Computed values

Within PBEsol+SOC, Mn2CoGa (space group P4mm) is found to have a density of states within about 0.2 eV of the Fermi level of 0.884 states/eV per atom, a largest spin moment on one atom of 2.925 μB and a largest orbital moment on one atom, in size of 0.046 μB.
Within DFT-PBEsol, In2PdZr (space group P4/mmm) is found to have an elastic constant C13 of 105.0 GPa, an elastic constant C33 of 145.7 GPa, an elastic constant C44 of 78.07 GPa, a Drude plasma energy (mean over directions) of 4.847 eV, a Drude plasma energy (in the basal plane) of 4.738 eV and a Drude plasma energy (along c) of 5.057 eV.
Within r2SCAN+D3(BJ)-ATM, YAg2GaS4 (space group I-4) is found to have a computed band gap of 2.13 eV.
Within hybrid DFT (HSE06), GaY2 (space group I4/mmm) is found to have a density of states within about 0.2 eV of the Fermi level of 0.654 states/eV per atom, a mean Fermi velocity of 3.871 10⁵ m/s, a shear modulus (Hill average) of 36.17 GPa, a Young's modulus (Hill average) of 89.14 GPa, an elastic constant C11 of 101.5 GPa and an elastic constant C12 of 18.84 GPa.
Mo2BGe (space group P6_3/mmc) was studied in rev-vdW-DF2, where its computed band gap equals 0.00 eV.
SnHf2As3 (space group P-4m2) was studied in DFT-PBEsol, where its density of states within about 0.2 eV of the Fermi level equals 0.302 states/eV per atom, its shear modulus (Hill average) equals 51.82 GPa, its Young's modulus (Hill average) equals 135.1 GPa, its elastic constant C11 equals 185.2 GPa, its elastic constant C12 equals 105.8 GPa and its elastic constant C13 equals 57.90 GPa.
PbPd2Mn (space group Fm-3m) (in the MnPd2Sn lattice) was studied in DFT (LDA), where its net magnetic moment equals 1.02 μB/atom.
AlKCs2Cl6 (space group Fm-3m) was studied in r2SCAN+D3(BJ) (remark: without LO-TO splitting), where its highest zone-center phonon frequency equals 345 cm-1.
Within DFT-PBEsol, Sc4GeO8 (space group C2/m) is found to have a volume of 11.8 Å³/atom.
Within DFT-PBEsol, Sn3CuBa (space group I4mm) (biaxially strained by +0.5% in the (100) plane) is found to have a density of states within about 0.2 eV of the Fermi level of 0.269 states/eV per atom, an energy relative to the unstrained cell of 0.341 meV/atom and a mean in-plane stress, positive in tension of 0.389 GPa.
ordered YAl0.5In0.5O3 (space group Cm) was studied in DFT (r2SCAN), where its lowest optical phonon at the zone centre (negative if imaginary) equals 88.29 cm⁻¹.
Within PET-MAD-S 1.6 (machine-learned potential), AlInMgTe4 (space group I-4) is found to have a shear modulus (Hill average) of 14.65 GPa, a Young's modulus (Hill average) of 36.96 GPa, an elastic constant C11 of 37.55 GPa, an elastic constant C12 of 15.31 GPa, an elastic constant C13 of 22.34 GPa and an elastic constant C33 of 39.43 GPa.
In experiments on CrSiTe3 (R-3), the highest zone-centre phonon is 518 cm⁻¹ (at a low temperature, by Raman spectroscopy, on a single crystal). Within PET-OMat-S+D3(BJ) (machine-learned potential), CrSiTe3 (space group R-3) (uniaxial strain ε = +1.6% along [1-100]) (remark: without LO-TO splitting) is found to have a highest zone-center phonon frequency of 499 cm-1.
Within DFT (r2SCAN), Au2BaP4 (space group I4/mmm) is found to have a density of states within about 0.2 eV of the Fermi level of 0.346 states/eV per atom.
LaMg4Si3 (space group P4/mmm) (in the Mg4LaGa3 lattice) was studied in hybrid DFT (HSE06), where its density of states within about 0.2 eV of the Fermi level equals 0.247 states/eV per atom.
Within DFT-PBEsol, BiCdCsBr6 (space group P312) is found to have a bulk modulus of 12 GPa.
Within DFT-PBEsol, Ta3NbAsP3 (space group Cm) is found to have a volume of 15.9 Å³/atom.
Experiment gives unstrained MoBaO4 (scheelite, I41/a) an optical gap of 4.3 eV (powder, solid-state synthesis at 900 C, crystallite size 154 nm, UV-Vis absorption). Within hybrid DFT (HSE06), scheelite-type MoBaO4 (biaxially strained by +1.5% in the (001) plane) is found to have a computed smallest direct gap of 5.550 eV.
PtPd2MnO6 (space group Cmmm) was studied in DFT (r2SCAN), where its formation energy equals -0.89 eV/atom.
Al2AgBaSi (space group Imm2) was studied in DFT-PBEsol (remark: without LO-TO splitting), where its highest zone-center phonon frequency equals 330 cm-1.
ZnIrBa2O6 (space group Fm-3m) was studied in MACE-MPA-0 (machine-learned potential) (remark: not the ground state), where its formation energy equals -1.88 eV/atom.
Within DFT (r2SCAN), In4CuNi (space group P4/mmm) is found to have a density of states within about 0.2 eV of the Fermi level of 0.340 states/eV per atom.
Within r2SCAN+D3(BJ), PbCl4 (space group I-42m) (remark: without LO-TO splitting) is found to have a highest zone-center phonon frequency of 331 cm-1.
Y2BaO2 (space group I4/mmm) was studied in r2SCAN-L, where its computed band gap equals 0.00 eV.